DFT results

formula; space group; functional; bulk modulus [GPa]; measured
Ru; Fm3̄m; GFN1-xTB (tight binding); 215; Ru (P63/mmc): bulk modulus 320.8 GPa (300 K)
CoPtNi₃Al₃; Pm; SevenNet-0 (machine-learned potential); 170; -
B2 ScAg; Pm3̄m; r²SCAN; 89; -
WMo; Cmmm; PBEsol; 302; -
Y₆InBN₈; C2/m; PET-MAD-S 1.6 (machine-learned potential); 108; -
rock-salt GeSe; Fm3̄m; PBEsol; 67; GeSe (Pnma): bulk modulus 37.9 GPa
Zr₃W₂Si₃; P6₃/mcm; PET-OMat-S (machine-learned potential); 169; -
beta-CuCl; -; PBE+D3(BJ); 57; CuCl (zincblende, F-43m): bulk modulus 40 GPa
Rb₂Ca₂Cl₅Br; Cmmm; rev-vdW-DF2; 26; -
wurtzite ZnTe; P63mc; PBEsol; 52; ZnTe (F-43m): bulk modulus 50.9 GPa
RuVO₄; P2₁/c; SevenNet-0 (machine-learned potential); 256; -
rock-salt GaAs; -; PBE; 71; GaAs (zincblende, F-43m): bulk modulus 75.5 GPa (300 K)
Pd₂Si; Fm3̄m; r²SCAN; 175; -
ScInGaN₃; P3̄m1; PBE; 185; -
zinc-blende GaP; F-43m; optB88-vdW; 76; bulk modulus 88.7 GPa
SiSn; P6̄m2; LDA; 66; -
SnSi₅; P3m1; SevenNet-l3i5 (machine-learned potential); 69; -
Sn₂GeSi₅; Pm; LDA; 73; -
NbRh; P4/mmm; MACE-MPA-0 (machine-learned potential); 213; -
Sr2HfPbO6; P4/mmm; PBEsol; 150; -
Ge₂S₃Se; P3m1; PET-OMAD-S+D3(BJ) (machine-learned potential); 49; -
In₄GaP₂As₃; R3m; PET-MAD-S 1.6 (machine-learned potential); 61; -
Ti₃Ta₂; P3m1; PET-OMAD-S (machine-learned potential); 141; -
Lu₄IrAuAg₂; R3̄m; PET-OMAD-S (machine-learned potential); 100; -